First-principles data

crystal, symmetry, case, method, remark, result, observed
orthorhombic WO3, #57, -, HISS, -, computed band gap 3.31 eV, WO3 (phase not stated): band gap 2.8 eV (orthorhombic)
orthorhombic GaAl2N3, #44, -, r2SCAN, without LO-TO splitting, highest zone-center phonon 734 cm⁻¹, -
cubic LuRu, #221, -, HSEsol+SOC, -, density of states within about 0.2 eV of the Fermi level 0.473 states/eV per atom; mean Fermi velocity 8.955 10⁵ m/s, -
antiperovskite Sc3InN, #221, -2% uniaxial strain along [111], r2SCAN, -, lattice constant a 4.436 Å; density 5.017 g/cm³; mean distance to the nearest neighbour 2.397 Å; shortest distance from Sc to its first shell of neighbours 2.218 Å; longest distance from Sc to its first shell of neighbours 2.218 Å; mean transverse strain 0.377 %, unstrained Sc3InN (Pm-3m): a = 4.448 Å (diffraction)
rhombohedral HgPb3S3Se, #160, -, PBEsol, -, hole mass (harmonic mean over directions) 0.608 m_e, -
Rb2NaTcO4, I-4, -, r2SCAN+D3(BJ), -, formation energy -1.73 eV per atom, -
Sr2Mg2SiGe, P4mm, -, r2SCAN, -, lowest optical phonon at the zone centre (negative if imaginary) 96.96 cm⁻¹, -
tetragonal MgZnO2, #115, -, PBEsol, -, transverse speed of sound in a polycrystal 3.150 km/s; elastic Debye temperature 462.9 K, -
cubic Nb3CrC4, #221, +2% biaxial strain in the (001) plane, r2SCAN, -, magnetic moment 0.30 μB per atom, -
tetragonal MgCdSe2, #115, -0.75% biaxial strain in the (100) plane, PET-OMat-S (machine-learned potential), -, "energy relative to the unstrained cell 0.724 meV/atom; mean in-plane stress, positive in tension -0.542 GPa", -
orthorhombic LaPd4Zn, #65, -3% biaxial strain in the (100) plane, HISS, -, lowest optical phonon at the zone centre (negative if imaginary) 51.13 cm⁻¹, -
monoclinic La2AsBr2, #12, -, r2SCAN+D3(BJ), -, volume 32.4 Å³ per atom, -
monoclinic HfSnS4, #12, -, HSE06+D3(BJ), -, computed band gap 1.04 eV, -
orthorhombic Ga2Sb4N3As3, #25, -, PBEsol, -, density of states within about 0.4 eV of the Fermi level 0.253 states/eV per atom, -
orthorhombic Ca3In2Ge, #65, -, rev-vdW-DF2, doubtful, density of states within about 0.2 eV of the Fermi level 0.304 states/eV per atom, -
ScMnNiRh, Pmmm, -, PBEsol, -, volume 14.0 Å³ per atom, -